Computed values

PbHg4S5 in Imm2 / DFT (PBEsol) (remark: without LO-TO splitting) / top zone-centre optical mode 268 cm-1
CdHgS2 in R3m, 6 GPa / DFT (PBEsol) (remark: without LO-TO splitting) / top zone-centre optical mode 329 cm-1
NaPdO6Br in P312 / r²SCAN+D3(BJ)-ATM (remark: without LO-TO splitting) / top zone-centre optical mode 672 cm-1
CuPt in R-3m / SevenNet-l3i5 (machine-learned potential) (remark: without LO-TO splitting) / top zone-centre optical mode 245 cm-1
NiAu2CuSn2 in Immm, uniaxial [001] strain of +2.25%, laterally clamped / PET-OMat-S (machine-learned potential) (remark: without LO-TO splitting) / top zone-centre optical mode 170 cm-1
Ti2HfVGe2 in P-4m2 / DFT (r2SCAN) (remark: without LO-TO splitting) / top zone-centre optical mode 317 cm-1
dry ice (carbon dioxide) / DFT (LDA) (remark: without LO-TO splitting) / top zone-centre optical mode 2410 cm-1; vs experiment: CO2 (alpha-CO2 (cubic), Pa-3): highest zone-centre phonon 2344 cm⁻¹ (film, 65 K, infrared transmission spectroscopy)
CaCuC2 in Amm2 / DFT (PBEsol) (remark: without LO-TO splitting) / top zone-centre optical mode 1519 cm-1
K2Ag2TiSe4 in C222 / DFT (r2SCAN) (remark: without LO-TO splitting) / top zone-centre optical mode 325 cm-1
Mg3Te2S in Cc, 0.5 GPa / DFT (PBEsol) (remark: without LO-TO splitting) / top zone-centre optical mode 325 cm-1
Mg2Zn3Se5 in R3m / DFT (r2SCAN) (remark: without LO-TO splitting) / top zone-centre optical mode 331 cm-1
sulvanite-type copper vanadium telluride / PET-OMAD-S (machine-learned potential) (remark: without LO-TO splitting) / top zone-centre optical mode 284 cm-1
Zr2CoSi2 in Immm, keeping the Zr2PdSi2 lattice / DFT (r2SCAN) (remark: without LO-TO splitting) / top zone-centre optical mode 349 cm-1
BaAg2Si2 in I4/mmm, (110)-plane biaxial strain: +2% / DFT (r2SCAN) (remark: without LO-TO splitting) / top zone-centre optical mode 334 cm-1
CsAuCdSe2 in Cmme, (001) in-plane biaxial strain of +1.5%, no out-of-plane cell relaxation / DFT (PBEsol) (remark: without LO-TO splitting) / top zone-centre optical mode 232 cm-1
BaO in P63mc / DFT (r2SCAN) (remark: without LO-TO splitting) / top zone-centre optical mode 374 cm-1; vs experiment: BaO (Fm-3m): highest zone-centre phonon 146 cm⁻¹ (infrared TO mode)
Be2CdZnO4 in P3m1 / DFT (r2SCAN) (remark: without LO-TO splitting) / top zone-centre optical mode 972 cm-1
ZrTa2C in Cmmm, (001)-plane biaxial strain: -1% / hybrid DFT (HSE06) (remark: without LO-TO splitting) / top zone-centre optical mode 761 cm-1
hydrogen fluoride in Cmc21, 1 GPa / r²SCAN+D3(BJ) (remark: without LO-TO splitting) / top zone-centre optical mode 3264 cm-1
Hf4InGa in C2/m, keeping the Ti4InGa lattice / MACE-MPA-0 (machine-learned potential) (remark: without LO-TO splitting) / top zone-centre optical mode 239 cm-1
Na2CaMgAs2 in P-4m2 / DFT (r2SCAN) (remark: without LO-TO splitting) / top zone-centre optical mode 277 cm-1
InScAl2Sb4 in I-4 / DFT (PBEsol) (remark: without LO-TO splitting) / top zone-centre optical mode 297 cm-1
CoCuSn8 in C222 / SevenNet-l3i5 (machine-learned potential) (remark: without LO-TO splitting) / top zone-centre optical mode 152 cm-1
GaAl2N3 in Immm, -0.8% uniaxial strain along [010] / DFT (r2SCAN) (remark: without LO-TO splitting) / top zone-centre optical mode 676 cm-1
CoPd5 in P-62m / PET-OMat-S (machine-learned potential) (remark: without LO-TO splitting) / top zone-centre optical mode 215 cm-1
zinc-blende SiGe in F-43m, +2.25% uniaxial strain along [110] / DFT (r2SCAN) (remark: without LO-TO splitting) / top zone-centre optical mode 414 cm-1; vs experiment: Si0.5Ge0.5 (diamond-type random alloy, Fd-3m): highest zone-centre phonon 490 cm⁻¹ (film, 300 K, Raman scattering)
TiSn2S4Se2 in P-3m1 / r²SCAN+rVV10 (remark: without LO-TO splitting) / top zone-centre optical mode 348 cm-1
plumbic chloride in I-42m, 6 GPa / r²SCAN+D3(BJ) (remark: without LO-TO splitting) / top zone-centre optical mode 366 cm-1
Cd8S6SeTe in R3m, uniaxial [0001] strain of +2% / PET-OMAD-S (machine-learned potential) (remark: without LO-TO splitting) / top zone-centre optical mode 286 cm-1
In2AlP2As in P3m1, (0001)-plane biaxial strain: -1.5% / DFT (r2SCAN) (remark: without LO-TO splitting) / top zone-centre optical mode 433 cm-1
In3GaP3As in Cm, keeping the In3GaP3Sb lattice / MACE-MPA-0 (machine-learned potential) (remark: without LO-TO splitting) / top zone-centre optical mode 303 cm-1
SrCoO6I in P312 / PET-OMat-S (machine-learned potential) (remark: without LO-TO splitting) / top zone-centre optical mode 663 cm-1